DFT results

Formula; Symmetry; Method; Remark; Result; lab value
RhMnH2; #166; r2SCAN; -; "maximum magnetic moment on an individual atom 3.67 Bohr magnetons; saturation magnetization 0.00 T; abs(P(EF)) 0.0 %; E(lowest non-FM order) − E(FM) -50 meV per magnetic atom"; -
Gd2LiAsS2; #71; r2SCAN; -; "maximum magnetic moment on an individual atom 6.98 Bohr magnetons; saturation magnetization 0.00 T; E(lowest non-FM order) − E(FM) -7 meV per magnetic atom"; -
TiThBa2O6; #225; r2SCAN, harmonic; -; "frequency of the lowest-lying optic mode at the Brillouin-zone centre (r²SCAN, imaginary taken as negative) -93 cm^-1; max. phonon frequency at q = 0 (r2SCAN, without NAC) 778 cm^-1; ω_min at cell-doubling q-points (r2SCAN, negative if imaginary) -49 cm^-1; r2SCAN imaginary soft-mode frequency (most negative value, 0 if none) -93 cm^-1; highest phonon frequency calculated with r2SCAN 778 cm^-1; octahedral rotation mode frequency (r2SCAN, negative means imaginary) -93 cm^-1"; -
AlYSi; #109; r2SCAN; -; enthalpy of formation -0.67 eV/atom; -
V4Fe2O13; #14; r2SCAN+U; -; enthalpy of formation -2.17 eV/atom; -
PtTl2; I4/mcm; PBE; -; enthalpy of formation -0.05 eV/atom; -
InMnO3; #62; PBE; -; enthalpy of formation -1.53 eV/atom; -
ZrI2; #12; r2SCAN+D3; -; enthalpy of formation -0.99 eV/atom; ZrI2 (phase not stated): formation enthalpy = -0.895 eV/atom (298 K)
Cs2NaLaAs2; P42/nmc; r2SCAN; -; "crystal density 4.32 g/cm³; energy relative to the most stable decomposition products -20 meV atom⁻¹; cohesive energy Ec 2.96 eV/atom"; -
rock-salt YAs; #225; PBE; -; net spin moment 0.00 Bohr magnetons per atom; -
Zn3LaAs3; #194; r2SCAN; -; "crystal density 5.90 g/cm³; energy relative to the most stable decomposition products 11 meV atom⁻¹; cohesive energy Ec 3.13 eV/atom"; -
VTiSe2; #164; r2SCAN; -; V/N 18.6 Å^3/atom; -
Ca4GdO(BO3)3; Cm; r2SCAN; -; V/N 12.5 Å^3/atom; volume = 12.49 Å³/atom (diffraction)
YOI; #129; r2SCAN+D4; -; V/N 23.9 Å^3/atom; -
Co2O2(SO4)·3H2O; C2/c; r2SCAN+rVV10; -; calculated energy band gap 1.81 eV; -
monoclinic KClO3; P21/m; r2SCAN; -; calculated direct gap Eg^dir 5.95 eV; band gap = 8.0 eV (reflection and photoemission yield spectra)
IrLa2LiO6; #14; r2SCAN; -; "crystal density 7.72 g/cm³; cohesive energy Ec 5.94 eV/atom"; -
LuLa3O4Br4; #99; HSE06; -; enthalpy of formation -3.10 eV/atom; -
GaLuN2; #156; G0W0 with the Wannier-Mott model (from r2SCAN); -; lowest direct exciton energy (G0W0+BSE) 2.90 eV; -
SiO2; #140; r2SCAN+rVV10; -; net spin moment 0.00 Bohr magnetons per atom; -
Bi2PrO4Cl; #123; HSE06; 4f levels left out; calculated energy band gap 2.18 eV; -
RbKTe2; P-6m2; HSE06; -; calculated energy band gap 1.08 eV; -
LiCrO2; Fd-3m; PBE+U; -; "maximum magnetic moment on an individual atom 2.44 Bohr magnetons; saturation magnetization 0.00 T; E(lowest non-FM order) − E(FM) -35 meV per magnetic atom"; LiCrO2 (R-3m): ordered moment = 2.68 μB (for Cr, neutron diffraction)
AlSeBr; #14; r2SCAN+D4; -; "crystal density 3.66 g/cm³; energy relative to the most stable decomposition products -25 meV atom⁻¹"; AlSeBr (monoclinic, P21/m): density = 2.98 g/cm³
PdTeS; P-1; r2SCAN+rVV10; -; calculated energy band gap 0.38 eV; -
Ba(OH)2·H2O; #6; r2SCAN+rVV10; -; crystal density 3.83 g/cm³; Ba(OH)2(H2O) (phase not stated): density = 3.743 g/cm³ (298 K)
Zr2TiPb; P42/mmc; PBE; -; enthalpy of formation -0.10 eV/atom; -
KMnCO3F; #188; r2SCAN+U; -; V/N 13.7 Å^3/atom; -
Th2ONTe2; Immm; HSE06; -; calculated energy band gap 0.55 eV; -
ordered Rb0.5K0.5VF3; #194; r2SCAN+U; -; enthalpy of formation -3.03 eV/atom; -
Mn3Ba2P2O2; #139; r2SCAN; -; net spin moment 0.00 Bohr magnetons per atom; -
GaH2Br5; #1; r2SCAN+rVV10; -; "crystal density 3.68 g/cm³; energy relative to the most stable decomposition products 13 meV atom⁻¹; cohesive energy Ec 2.46 eV/atom"; -